Computed values

Within DFT-r2SCAN, hexagonal Pd-Pb compound Pd2Pb [P6_3/mmc, No. 194] (+1% biaxial strain in the (0001) plane) is found to have a calculated band gap of 0.0 eV.
Within DFT-r2SCAN, rhombohedral lithium bismuth oxide (Li7BiO6) [R3, No. 146] (on the lattice of Li7NbO6) is found to have a calculated band gap of 3.1 eV.
Within DFT-PBEsol, tetragonal strontium copper oxide (SrCu2O2) [I4_1/amd, No. 141] (-1% biaxial strain in the (100) plane) is found to have a calculated band gap of 1.7 eV. In the lab, unstrained SrCu2O2 (tetragonal, I41/amd) shows a band gap of 3.3 eV (direct).
Within HSE06+D3(BJ), trigonal zirconium titanium tantalum sulfide (Zr2TiTaS8) [P-3m1, No. 164] is found to have a calculated band gap of 0.0 eV.
trigonal niobium chromium aluminum boride (Nb3CrAl2B2) [P3m1, No. 156] was studied in HISS, where its calculated band gap equals 0.0 eV.
Within N12-SX, tetragonal strontium copper sulfide (SrCuS2) [P4/mmm, No. 123] is found to have a calculated band gap of 0.0 eV.
orthorhombic Ag-In compound Ag3In2 [Fddd, No. 70] was studied in BEEF-vdW, where its calculated band gap equals 0.0 eV.
Within r²SCAN+rVV10, hexagonal MoTaS2Se2 [P-6m2, No. 187] (+0.8% biaxial strain in the (0001) plane) is found to have a calculated band gap of 0.0 eV.
Within r²SCAN+D3(BJ), trigonal Lu2CCl2 [P-3m1, No. 164] (on the lattice of Sc2CCl2) is found to have a calculated band gap of 0.8 eV.
LiCdInSe3 [Cm] (+1% biaxial strain in the (010) plane) was studied in DFT-PBEsol, where its calculated band gap equals 1.0 eV.
orthorhombic cobalt silver indium antimonide (CoAgInSb) [Pmn2_1, No. 31] (on the lattice of CoNiInSb) was studied in PBEsol+DMFT, where its calculated band gap equals 0.0 eV.
Within DFT-r2SCAN, orthorhombic Ta-Nb-W-Ag compound Ta3NbW2Ag2 [Pmm2, No. 25] (at 3 GPa) is found to have a calculated band gap of 0.0 eV.
trigonal Pt-Rh-Ni compound PtRhNi [P3m1, No. 156] was studied in DFT-PBEsol, where its calculated band gap equals 0.0 eV.
Within DFT-HSE06, tetragonal digallium pentatelluride [I4/m, No. 87] (+3.38% shear strain between [001] and [100]) is found to have a calculated band gap of 1.6 eV. As measured, Ga2Te5 (I4/m) has a smallest direct gap of 1.36 eV (film, optical absorption corrected for scattering).
triclinic Li4Bi2Al2Se3S5 [P1, No. 1] was studied in AM05, where its calculated band gap equals 1.2 eV.
Within HSE06+D3, rhombohedral InGaSSe [R3m, No. 160] (+1.6% biaxial strain in the (0001) plane) is found to have a calculated band gap of 1.3 eV.